Computed values

Within LAK, TiTaNiAu (space group P4mm) is found to have a heat of formation of -0.28 eV per atom.
Within r2SCAN, Fr2Rb6TeSe3 (space group Fmm2) is found to have a heat of formation of -1.22 eV per atom.
RbKMgH4 (space group I4mm) was studied in PBEsol, where its heat of formation equals -0.28 eV per atom.
Within r2SCAN+SOC, CsRb2Ir3S6 (space group Cm) (remark: doubtful: it includes the strain energy of another functional's geometry) is found to have a heat of formation of -0.84 eV per atom.
Au2CdSiTe4 (space group I-42m) was studied in optB88-vdW, where its heat of formation equals -0.10 eV per atom.
Within r2SCAN, Ti2N (space group R-3m) is found to have a heat of formation of -1.38 eV per atom. Experimentally, Ti2N (P42/mnm) has a formation enthalpy of -397.4 kJ/mol (handbook value quoted as experimental).
AlAsO4 (space group I41/amd) was studied in r2SCAN, where its heat of formation equals -1.95 eV per atom. As measured, AlAsO4 (P3121) has a formation enthalpy of -1431.1 kJ/mol (298.15 K).
ordered Zr0.5Ti0.5As (space group P-3m1) was studied in r2SCAN, where its heat of formation equals -0.98 eV per atom.
Cd5HgSe4Te2 (space group P3m1) was studied in LDA (remark: doubtful: it includes the strain energy of another functional's geometry), where its heat of formation equals -0.40 eV per atom.
Within PBEsol+D3(BJ), BeCuGaTe3 (space group Cm) is found to have a heat of formation of -0.20 eV per atom.
Within r2SCAN+D3(BJ)-ATM, Al6GaP4As3 (space group R3m) is found to have a heat of formation of -0.65 eV per atom.
Within PBEsol, cobalt phosphoselenide (space group Pmn2_1) is found to have a heat of formation of -0.55 eV per atom.